## SrSi6N8 (space group Imm2)
r2SCAN results
mean atomic volume: 11.7 A^3/atom
measured: volume = 11.64 Å³/atom (diffraction)

## SrTl3Rb3Br8 (space group R-3m, no. 166)
r2SCAN+rVV10 results
mean atomic volume: 40.2 A^3/atom

## Fe2NaKBr8 (space group P-3, no. 147)
r2SCAN+U+rVV10 results
first-neighbor distance r(Fe–Br): 2.35 angstrom
first-neighbor distance r(Na–Br): 2.90 angstrom
first-neighbor distance r(K–Br): 3.81 angstrom

## NpTl3Cl6 (space group P21/c, no. 14)
r2SCAN+U results
μ_0M_s: 0.14 T

## CoFeY2Ge2C (space group Cm, no. 8)
r2SCAN results
plasma frequency: 1.95 eV
root-mean-square Fermi velocity: 2.34 ×10⁵ m/s
product of electrical resistivity ρ and carrier mean free path λ: 34.0 ×10⁻¹⁶ Ω m²
minimum plasma frequency: 1.59 eV
maximum plasma frequency: 2.17 eV
resistivity × MFP along the best axis: 27.9 ×10⁻¹⁶ Ω m²

## GaAuMn4C2 (space group P-6m2, no. 187)
r2SCAN results
Fermi-level density of states: 0.14 per eV per atom

## InLi5Br8 (space group F-43m, no. 216)
r2SCAN+SOC results
spin-splitting energy ΔE (VB): 0.00 meV
SOC-induced conduction-band spin splitting: 0.00 meV

## Rh2PdIn3 (space group P-3m1)
r2SCAN results
width of the hyperbolic frequency range: 0.00 eV
⟨ε2^inter⟩ (800–2500 nm): 21

## americium oxychloride (space group P4/nmm, no. 129)
r2SCAN results
μ_0M_s: 1.28 T
P(EF): 100 %

## C24H24N2O12 (space group P-1, no. 2)
r2SCAN+rVV10 results
mean atomic volume: 8.4 A^3/atom

## Yb3Ag2 (space group P4/mbm)
r2SCAN results
Ag–Ag nearest-neighbor distance: 2.90 angstrom
first-neighbor distance r(Yb–Ag): 3.12 angstrom

## Cu3Pd4Si (space group I4/mmm, no. 139)
r2SCAN results
Pd 4d orbital occupancy per atom: 9.4
barycentre of the filled part of the Pd 4d band referenced to the Fermi energy: -3.50 eV
Cu 3d orbital occupancy per atom: 9.8
barycentre of the filled part of the Cu 3d band referenced to the Fermi energy: -2.46 eV
Si 3p orbital occupancy per atom: 2.8
barycentre of the filled part of the Si 3p band referenced to the Fermi energy: -4.77 eV

## C5H22B11NSn (space group P-1, no. 2)
r2SCAN+rVV10 results
mean atomic volume: 8.8 A^3/atom
measured: volume = 9.29 Å³/atom (150 K, diffraction)

## Co6OF11 (space group Amm2)
r2SCAN+U results
effective density of states for holes at T = 300 K: 1.3e+21 cm^-3
separation of the two highest valence bands in the VBM spin channel: 0.00 eV
energy spacing ΔE between the α- and β-spin valence-band tops: 0.06 eV

## AgTl5I4Br2 (space group Amm2, no. 38)
r2SCAN+rVV10 results
mean Tl Bader volume: 33.7 Å3
mean Ag Bader volume: 23.9 Å3
mean I Bader volume: 46.7 Å3
mean Br Bader volume: 39.7 Å3

## AuSr2Si (space group Amm2, no. 38)
r2SCAN results
R(450 nm): 30 %
R(550 nm): 46 %
R(633 nm): 43 %
R(650 nm): 43 %

## NpY2Rb3Se6 (space group C2/m, no. 12)
r2SCAN+rVV10 results
me*[010]: 0.49 m_e
electron effective mass in a direction tilted 4 degrees from the a axis: 0.55 m_e
effective electron mass at 4° to the ab-plane normal: 0.72 m_e

## K3VO10S2 (space group P21, no. 4)
r2SCAN results
enthalpy of formation: -2.06 eV atom⁻¹

## VMnCs2Se4 (space group Fddd, no. 70)
r2SCAN+rVV10 shifted to the HSE06 gap results
calculated absorption onset relative to the band gap: 0.30 eV
photon energy at which the direct absorption coefficient reaches 10 μm⁻¹: 2.18 eV
direct contribution to the absorption coefficient at 589 nm: 0.00 per μm
photovoltaic efficiency limit of a 0.5 μm film from direct optical transitions: 13.4 %

## USeF (space group P-6m2, no. 187)
HSE06 results
calculated bandgap energy: 0.00 eV

## Sn7Fe2La3 (space group Cmmm, no. 65)
r2SCAN results
DOS(EF) (with SOC): 0.55 per eV per atom

## Fe(NH3)2C2O4 (space group C2/c, no. 15)
r2SCAN+U+rVV10 results
first-neighbor distance r(N–H): 1.02 angstrom
first-neighbor distance r(C–O): 1.25 angstrom
first-neighbor distance r(Fe–N): 2.14 angstrom

## chromium niobate (space group I41md, no. 109)
r2SCAN+U shifted to the HSE06 gap results
ordinary index no at 589 nm (E ⊥ c): 2.36
refractive index at 589 nm for light polarized along c: 2.47

## PtRhNi6 (space group P4/mmm, no. 123)
r2SCAN results
μ_0M_s: 0.78 T
P(EF): -76 %